- Ca4AsPO (I4mm): r2SCAN mass density 3.024 g/cm³, mean nearest-neighbor separation 2.550 Å, lattice parameter a 4.508 Å, lattice constant c 15.25 Å, mean distance between the phosphorus site and the 9 closest atoms 3.106 Å
- Ir2Bi2SeS (P2_1, no. 4): HSE06 mass density 12.56 g/cm³, mean nearest-neighbor separation 2.537 Å, lattice parameter a 6.226 Å, lattice constant b 6.227 Å, lattice constant c 6.228 Å, conventional unit cell angle β 90.74 deg
- zinc titanium oxide Zn6TiO8 (Fm-3m, no. 225): r2SCAN mass density 6.091 g/cm³, mean nearest-neighbor separation 2.054 Å, lattice parameter a 8.525 Å, mean distance between the titanium site and the 6 closest atoms 1.965 Å
- SrAl2SnO6 (R-3): r2SCAN mass density 4.454 g/cm³, mean nearest-neighbor separation 1.969 Å, lattice parameter a 5.085 Å, lattice constant c 17.80 Å, average distance between Al and its 6 nearest neighbours 1.940 Å
- ScZrRuFe (F-43m), -2.25% biaxial strain in the (001) plane: r2SCAN mass density 7.816 g/cm³, mean nearest-neighbor separation 2.725 Å, minimum distance from Sc to its nearest neighbors 2.725 Å, maximum first-shell bond length around scandium 2.725 Å, lattice strain perpendicular to the (001) planes 1.387 %
- Ag-Cu-Al compound AgCuAl4 (P4/mcc, no. 124): PBEsol mass density 4.868 g/cm³, mean nearest-neighbor separation 2.546 Å, lattice parameter a 6.121 Å, lattice constant c 5.086 Å, mean distance between the silver site and the 10 closest atoms 2.702 Å
- strontium scandium nickel arsenide SrScNiAs2 (I-4m2, no. 119): r2SCAN mass density 5.228 g/cm³, mean nearest-neighbor separation 2.720 Å, lattice parameter a 4.075 Å, lattice constant c 13.05 Å, mean distance between the scandium site and the 4 closest atoms 2.563 Å
- Ni3InN (Pm-3m): PBEsol mass density 9.091 g/cm³, mean nearest-neighbor separation 2.068 Å, lattice parameter a 3.819 Å, mean distance between the nickel site and the 2 closest atoms 1.909 Å; vs experimental value: a = 3.862 Å (powder)
- tin hafnium oxide SnHfO3 (R3m, no. 160): r2SCAN mass density 8.063 g/cm³, mean nearest-neighbor separation 2.057 Å, lattice parameter a 5.847 Å, lattice constant c 7.203 Å, mean distance between the tin site and the 3 closest atoms 2.228 Å
- CaO3 (Aea2): r2SCAN mass density 3.034 g/cm³, mean nearest-neighbor separation 1.676 Å, lattice parameter a 5.656 Å, lattice constant b 6.080 Å, lattice constant c 5.607 Å, mean radius of the first coordination shell around the oxygen site 1.447 Å
- calcium magnesium germanide CaMgGe (F-43m, no. 216): r2SCAN mass density 2.949 g/cm³, mean nearest-neighbor separation 2.926 Å, lattice parameter a 6.758 Å, mean distance between the germanium site and the 8 closest atoms 2.926 Å
- RbScGeCl6 (P312, no. 149), -1.5% biaxial strain parallel to (10-10): HSE06 mass density 2.418 g/cm³, mean nearest-neighbor separation 2.597 Å, minimum distance from Ge to its nearest neighbors 2.620 Å, maximum first-shell bond length around germanium 2.730 Å, lattice strain perpendicular to the (10-10) planes 1.677 %
- Cs3La3S3Te2Se (Cm): r2SCAN mass density 4.671 g/cm³, mean nearest-neighbor separation 3.154 Å, lattice parameter a 7.784 Å, lattice constant b 13.48 Å, lattice constant c 8.833 Å, conventional unit cell angle β 107.1 deg
- barium aluminum niobium oxide Ba2AlNbO6 (P4/mmm, no. 123): HSE06 mass density 6.396 g/cm³, mean nearest-neighbor separation 2.123 Å, lattice parameter a 3.992 Å, lattice constant c 7.990 Å, mean distance between the barium site and the 11 closest atoms 2.817 Å
- CuAu-ordered CuInTe2 (P-4m2, no. 115): r2SCAN mass density 5.928 g/cm³, mean nearest-neighbor separation 2.649 Å, lattice parameter a 4.416 Å, lattice constant c 6.227 Å, shortest interatomic distance involving Cu 2.590 Å; vs experimental value: CuInTe2 (chalcopyrite, I-42d): density 6.1 g/cm³
- Hg2SiGeSe2 (Pc, no. 7): PBEsol mass density 7.885 g/cm³, mean nearest-neighbor separation 2.626 Å, lattice parameter a 6.533 Å, lattice constant b 7.093 Å, lattice constant c 6.508 Å, conventional unit cell angle β 112.9 deg